MACE-MPA-0 (machine-learned potential) gives Fe₅PtPd₄ in Cmmm, no. 65 (remark: without LO-TO splitting) a highest optical phonon frequency at Γ of 206 cm-1. rev-vdW-DF2 gives Ga4S4SeTe in C2/m (at 6 GPa) a calculated band gap of 0.00 eV. HSE06+BSE gives PbHOBr in P63mc a real part of the complex refractive index at 589 nm with excitonic effects of 2.524. DFT-LDA gives SrPdGe₃ in I4mm, no. 107 a formation energy of -0.63 eV atom⁻¹. GGA-PBEsol gives Nb₈Co₄SnSb₃ in Cm, no. 8 an average volume per atom of 17.1 Å3/atom. GGA-PBEsol gives Hf₂TaRu in P4/mmm, no. 123 a formation energy of -0.32 eV atom⁻¹. DFT-LDA predicts that Mn2CoIn in F-43m (remark: doubtful) has a calculated band gap of 0.00 eV. r²SCAN gives YTiTaO₆ in P4₂nm, no. 102 an average electron effective mass of 2.17 m_0. GGA-PBEsol gives TiIrCo₄ in F4̄3m, no. 216 (uniaxial strain ε = -1.2% along [001]) a mean density of states in a window of roughly ±0.2 eV centred on E_F of 1.238 states/eV per atom, a spin polarization ratio near the Fermi energy of -59.03 %, a largest single-site spin moment (m_max) of 1.454 Bohr magnetons, a strain energy E_s of 1.428 meV per atom and a uniaxial stress σ (positive in tension) of -3.122 GPa. r²SCAN predicts that PdSiSe in Pca2₁, no. 29 has a B_0 of 115 GPa. HSE gives Rb2AgBr7 in I4/mmm an average electron effective mass of 0.32 m_0. PET-MAD-S 1.6 (machine-learned potential) predicts that ZrTi₂SnS₈ in C2/m, no. 12 has a VRH shear modulus G of 29.47 GPa, an E_Hill of 73.34 GPa, a Voigt-Reuss-Hill Poisson ratio ν_VRH of 0.244, a longitudinal sound velocity v_l (polycrystalline) of 4.955 km s⁻¹, a transverse wave speed c_T in a polycrystalline solid of 2.881 km s⁻¹ and an elastic Debye temperature θ_D of 340.1 K. HSE predicts that Mg₂Sc₆O in Fm3̄m, no. 225 (biaxially strained by -3% in the (110) plane) has a mean density of states in a window of roughly ±0.2 eV centred on E_F of 0.684 states/eV per atom, a strain energy E_s of 18.69 meV per atom and a ⟨σ_∥⟩ (tension positive) of -5.034 GPa. PBEsol+DMFT predicts that LuFeGa₅ in P4/mmm, no. 123 has a largest persistent d-electron local moment in the paramagnet of 0.323 Bohr magnetons, a maximum short-time (τ = 0) d-shell moment of 1.726 Bohr magnetons and a quasiparticle mass enhancement of 1.278. r²SCAN predicts that HgO in I4/mmm, no. 139 has an average volume per atom of 14.5 Å3/atom. In experiments on HgO (Imm2), the volume is 16.13 Å³/atom (diffraction). r²SCANh gives MgCd₃Te₄ in P4̄m2, no. 115 a calculated direct band gap of 2.149 eV. GGA-PBEsol predicts that Au4Ag2Cd3 in C2/m (-0.8% biaxial strain in the (010) plane) has a mean density of states in a window of roughly ±0.2 eV centred on E_F of 0.315 states/eV per atom, a strain energy E_s of 0.968 meV per atom and a ⟨σ_∥⟩ (tension positive) of -1.174 GPa. r²SCAN predicts that Ir3Cd7 in Im-3m has a R at 589 nm of 60.71 %, an index of refraction at 589 nm of 2.757, an optical extinction coefficient at a wavelength of 589 nm of 3.735, an index of refraction at 193 nm of 0.995 and an optical extinction coefficient at a wavelength of 193 nm of 1.457. GFN1-xTB (tight binding) gives W2MoSe6 in P-6m2 (at 1.5 GPa) an average electron effective mass of 0.78 m_0. PBEsol+D3 gives Xe in Fm3̄m, no. 225 (initial space group R3̄m) an energy relative to the face-centred cubic (fcc) structure of 0.00 meV per atom. PET-OMat-S (machine-learned potential) gives Ni₂AuCuIn₂ in P6̄m2, no. 187 a formation energy of 0.05 eV atom⁻¹. TPSS predicts that Sc₃TiPd₄ in I4/mmm, no. 139 (biaxially strained by +2% in the (001) plane) has a mean density of states in a window of roughly ±0.2 eV centred on E_F of 0.977 states/eV per atom. r²SCAN predicts that Ta₅C₃P₂ in R3̄m, no. 166 has an average volume per atom of 12.9 Å3/atom. r²SCAN predicts that beta-MoGe2 in I4/mmm (-0.8% uniaxial strain along [110]) has a mean density of states in a window of roughly ±0.2 eV centred on E_F of 0.163 states/eV per atom, a Fermi-surface average of v_F of 4.238 10⁵ m/s, a strain energy E_s of 1.249 meV per atom and a uniaxial stress σ (positive in tension) of -3.037 GPa. PET-OMat-S (machine-learned potential) predicts that W₂V₂CN₃ in Cmmm, no. 65 (remark: without LO-TO splitting) has a highest optical phonon frequency at Γ of 804 cm-1. GGA-PBEsol predicts that CaCo₂Ge₂ in I4/mmm, no. 139 (constrained to the CaCo₂Sn₂ lattice) has a magnetic moment per atom of 0.06 μ_B/atom. HSE gives TiFe6Ge4Si2 in P6/mmm (+3% uniaxial strain along [1-100]) a calculated band gap of 0.00 eV. r²SCAN+D3(BJ) gives ZrSn2PtSe8 in P2/m a reciprocal of the direction-averaged inverse hole effective mass of 0.496 m_0. HSE06+D3(BJ) predicts that Hf₂VS₂Se₄ in Cm, no. 8 (biaxially strained by -1% in the (001) plane) has a largest single-site spin moment (m_max) of 1.700 Bohr magnetons. rev-vdW-DF2 gives Nb₄Ag in I4/m, no. 87 a mean density of states in a window of roughly ±0.2 eV centred on E_F of 0.923 states/eV per atom. rVV10 gives CH4N2O in P-421m (at 3 GPa) an average electron effective mass of 0.73 m_0. r²SCAN predicts that AgCu₄CoSn₂ in Pmm2, no. 25 ((010)-plane biaxial strain: +2%, cell clamped out of plane) has a mean density of states in a window of roughly ±0.2 eV centred on E_F of 0.485 states/eV per atom, a spin polarization ratio near the Fermi energy of -45.24 %, a largest single-site spin moment (m_max) of 1.706 Bohr magnetons, a strain energy E_s of 12.41 meV per atom and a ⟨σ_∥⟩ (tension positive) of 5.207 GPa.